Simulation summary

Formula  Space group  expt.  Functional  Computed bandgap energy [eV]
CuAu-ordered CuInS2  P-4m2  CuInS2 (tetragonal, I-42d): band gap 1.5 eV (direct)  HSE06  1.20
Sr2Mg(BO3)2  C2/m  optical gap 7.21 eV (single crystal, UV cut-off edge in transmission)  HSE06  6.59